Simulation summary

Ti3Ru2Al in P4/mmm was studied in PET-OMat-S (machine-learned potential), where its elastic constant C44 equals 82.22 GPa, its Poisson's ratio (Voigt–Reuss–Hill average) equals 0.313, its longitudinal wave velocity of the polycrystalline aggregate equals 6.125 km s⁻¹, its transverse sound velocity vt of the polycrystalline aggregate equals 3.194 km s⁻¹ and its elastic-constant Debye temperature TD equals 430.7 K.

Within r2SCAN+D3(BJ), C8H18N2S4 in C2/m is found to have an electron effective mass of 1.55 m0.

Ti5WRu4 in P4/mmm, No. 123 (at a pressure of 4 GPa) was studied in PBEsol, where its average volume per atom equals 14 A^3/atom.

Pt7Al in Fm-3m, No. 225 (at a pressure of 2 GPa) was studied in HSE06, where its computed band-gap energy equals 0.0 eV.

Within r2SCAN+D3(BJ), Si2H7N3O2 in P-1, No. 2 is found to have a density of 1.542 g cm⁻³, an average distance from each atom to its closest neighbor of 1.293 Å, a lattice constant a of 4.631 Å, a b-axis length of 6.753 Å and an average of the 2 shortest interatomic distances from the Si site of 1.481 Å.

Within rev-vdW-DF2, VSn2PtS8 in P-3m1, No. 164 (antiferromagnetic order between adjacent (10-10) planes) is found to have a computed band-gap energy of 0.0 eV.

Within MACE-MPA-0 (machine-learned potential), AgCu2AsSe3S in Cm, No. 8 is found to have a bulk modulus of 52 GPa.

Ge6H14O5 in C2 (at 3 GPa) was studied in HISS, where its computed band-gap energy equals 4.8 eV.

InGaSbAs in Cm, No. 8 was studied in r2SCAN, where its average volume per atom equals 29 A^3/atom.

Within MACE-MPA-0 (machine-learned potential), Rh2CoPtAl4 in R-3m, No. 166 ((0001) plane strained biaxially by -2%) is found to have an average volume per atom of 13 A^3/atom.

Ni3CuAl2 in P3m1, No. 156 ((11-20) plane strained biaxially by +2.4%) was studied in HSE06, where its density of states within about 0.2 eV of the Fermi energy equals 0.414 states/eV per atom, its strain energy equals 10.64 meV/atom and its average of the two in-plane principal stresses (tension taken as positive) equals 5.849 GPa.

Within GW (G0W0 from PBE), tetragonal rutile stannic oxide is found to have a computed band-gap energy of 2.4 eV. When it is measured, the band gap is 3.6 eV (300 K, optical).

Ag4CuCl5 in R3m, No. 160 ((0001) plane strained biaxially by +0.8%) was studied in GFN1-xTB (tight binding), where its hole effective mass mh* harmonically averaged over directions equals 6.998 m0.

Ge4Si7C in P3m1 (-0.75% biaxial strain in the (0001) plane) was studied in r2SCAN, where its out-of-plane strain normal to (0001) equals 0.284 %.

Within r2SCAN+rVV10, Ag8Ni in I4/mmm, No. 139 ((001) plane strained biaxially by +1.5%) is found to have a density of states within about 0.2 eV of the Fermi energy of 0.309 states/eV per atom, a strain energy of 1.763 meV/atom and an average of the two in-plane principal stresses (tension taken as positive) of 1.126 GPa.

Within OFR2, Ba3NbFe2S9 in P-3m1 (at 1 GPa) is found to have a total magnetic moment per atom of 0.5 μ_B/atom.

Within LDA, NaNCO in R3m, No. 160 is found to have an average volume per atom of 13 A^3/atom. Experimentally, NaNCO (R3m) has a volume of 13.93 Å³/atom (diffraction).

Within PBEsol, D03 Fe3Ge is found to have a density of states within about 0.2 eV of the Fermi energy of 0.761 states/eV per atom, a mean Fermi velocity ⟨vF⟩ of 2.717 10⁵ m/s, a degree of spin polarisation around EF of -21.28 % and a highest spin magnetic moment among all atomic sites of 2.523 μ_B. Measurements on Fe3Ge (Pm-3m) find an ordered moment of 2.2 μB (for Fe, magnetization and Mossbauer spectroscopy).

Ce2FeGe4 in Amm2, No. 38 (ε_[100] = -2%, uniaxial) was studied in MACE-MPA-0 (machine-learned potential), where its strain energy equals 2.817 meV/atom and its applied uniaxial stress (σ > 0 for tension) equals -2.175 GPa.

Within SevenNet-0 (machine-learned potential), Cu2ZnSnO4 in P-1, No. 2 (ordered P-1 structure) is found to have a transverse sound velocity vt of the polycrystalline aggregate of 2.178 km s⁻¹ and an elastic-constant Debye temperature TD of 312.0 K.

Within MS2, CoSn in Pm-3m, No. 221 (with the lattice vectors of CoAl) (remark: doubtful) is found to have a degree of spin polarisation around EF of -71.57 % and a highest spin magnetic moment among all atomic sites of 0.611 μ_B.

Within r2SCAN, InGaAs2 in Fd-3m, No. 227 is found to have an enthalpy of formation of -0.1 eV per atom.

Within r2SCAN+D3(BJ), NS2 in P42nm, No. 102 (at a pressure of 4 GPa) is found to have a lattice constant a of 10.63 Å, a c-axis length of 3.498 Å, a density of 2.625 g cm⁻³, an average distance from each atom to its closest neighbor of 1.668 Å, a shortest bond length from N to its first coordination sphere of 1.556 Å and a maximum first-shell bond length around nitrogen of 1.642 Å. In experiments on NS2 (P42nm) at ambient pressure, a = 11.25, c = 3.836 Å (single crystal, 278 K, X-ray diffraction). In experiments on NS2 (phase not stated) at ambient pressure, the density is 2.21 g/cm³.

SiGe in P3m1, No. 156 was studied in evGW@r2SCAN, where its computed minimum direct band gap equals 1.536 eV.